PBE run on CsBe2BO3F2 (R32) finished: mean atomic volume = 14 Å3/atom [measured: volume = 13.58 Å³/atom (293 K, diffraction)]
r2SCAN run on GeV3C3Sn (P3m1) finished: near-Fermi-level density of states (DOS, window half-width ≈ 0.2 eV) = 0.593 states/eV per atom